antifluorite Li$_{2}$S in Fm$\bar{3}$m (at a pressure of 20 GPa) was studied in PET-OMAD-S (machine-learned potential), where its atomic volume equals 11 Å3/atom. Measurements on Li2S (Fm-3m) at ambient pressure find a volume of 15.62 Å³/atom (diffraction).